DFT results

[DFT-LDA] hexagonal gallium phosphide (remark: without LO-TO splitting): maximum zone-center phonon frequency (no LO-TO splitting) = 378 cm-1; vs measured: GaP (zinc blende, F-43m): highest zone-centre phonon = 367 cm⁻¹ (Raman spectroscopy)
[CHGNet 0.3.0 (machine-learned potential)] L12 AuCu₃ [Pm-3m], +3% [001] uniaxial strain, lateral dimensions fixed (remark: without LO-TO splitting): maximum zone-center phonon frequency (no LO-TO splitting) = 162 cm-1
[GGA-PBEsol] rhombohedral aluminum carbide [R-3m] (remark: without LO-TO splitting): maximum zone-center phonon frequency (no LO-TO splitting) = 860 cm-1; vs measured: highest zone-centre phonon = 864 cm⁻¹ (the highest of six Raman-active modes, at room temperature, by Raman spectroscopy, on a powder)
[GGA-PBE] monoclinic ZnAl₆SiN₈ [Pm], biaxially strained by +1.5% in the (010) plane (remark: without LO-TO splitting): maximum zone-center phonon frequency (no LO-TO splitting) = 831 cm-1
[r²SCAN] tetragonal RuNiSi₂ [P4/mmm], P = 1.5 GPa (remark: without LO-TO splitting): maximum zone-center phonon frequency (no LO-TO splitting) = 460 cm-1
[GGA-PBEsol] hexagonal InAlGe [P6₃/mmc] (remark: without LO-TO splitting): maximum zone-center phonon frequency (no LO-TO splitting) = 303 cm-1
[GGA-PBEsol] 2H-ScCuO₂ [P6₃/mmc] (remark: without LO-TO splitting): maximum zone-center phonon frequency (no LO-TO splitting) = 740 cm-1
[CHGNet 0.3.0 (machine-learned potential)] WTe2, sheet, +1.6% uniaxial strain in its plane, at right angles to a shortest lattice vector, other dimensions held (remark: without LO-TO splitting): maximum zone-center phonon frequency (no LO-TO splitting) = 180 cm-1